First-principles data

L21 InPd₂Mn (at 5 GPa) was studied in LDA (VWN), where its electronic density of states near the Fermi level (within about 0.2 eV) equals 0.494 states/eV per atom, its average band velocity magnitude at E_F equals 6.611 10⁵ m/s, its spin polarisation in the vicinity of the Fermi level equals -24.18 % and its largest local magnetic moment (spin contribution) equals 3.812 μ_B. As measured, InPd2Mn (Fm-3m) at ambient pressure has an ordered moment of 4.3 μB (powder, for Mn, neutron diffraction).
A15 trichromium silicide was studied in DFT (PBEsol), where its ΔH_f equals -0.40 eV per atom. In experiments on Cr3Si (Pm-3n), the formation enthalpy is -30 kcal/mol (298 K).
RbAu3Si (R3m) (+0.5% biaxial strain in the (11-20) plane) was studied in DFT (r2SCAN), where its lowest optical-branch frequency at the BZ center (negative for an imaginary mode) equals 47.00 cm-1.
TiCo4Au (F-43m) was studied in DFT (r2SCAN) (remark: doubtful), where its lattice parameter a equals 6.730 Å, its ρ equals 10.47 g/cm³, its mean NN distance equals 2.506 Å and its avg. distance from Co to its 6 NNs equals 2.379 Å.
Within HLE16, molybdenum trioxide (MoO₃) (P6₃) (+1.2% biaxial strain in the (10-10) plane) is found to have an average electronic part of the relative permittivity of 5.602 and a n_avg (long-wavelength limit, mean over directions) of 2.367. As measured, unstrained MoO3 (Pnma) has an electronic permittivity of 5.31 and a refractive index of 2.3.
Within DFT-LDA, B2 ruthenium aluminide (Pm3̄m) (-1.2% uniaxial strain along [001]) is found to have a computed E_g of 0.00 eV. Experimentally, unstrained RuAl (Pm-3m) has a band gap of 0 eV (metallic, no gap).
ZrTiPdIn (P4mm) was studied in mBEEF (remark: doubtful: it includes the strain energy of another functional's geometry), where its ΔH_f equals -0.49 eV per atom.
ordered Sn₀.₂₅Si₀.₃₇₅Ge₀.₃₇₅ (Pm) (+2% uniaxial strain along [001]) was studied in SevenNet-0 (machine-learned potential), where its total energy per atom referenced to zero strain equals 1.552 meV per atom and its uniaxial stress (+ tensile, − compressive) equals 1.029 GPa.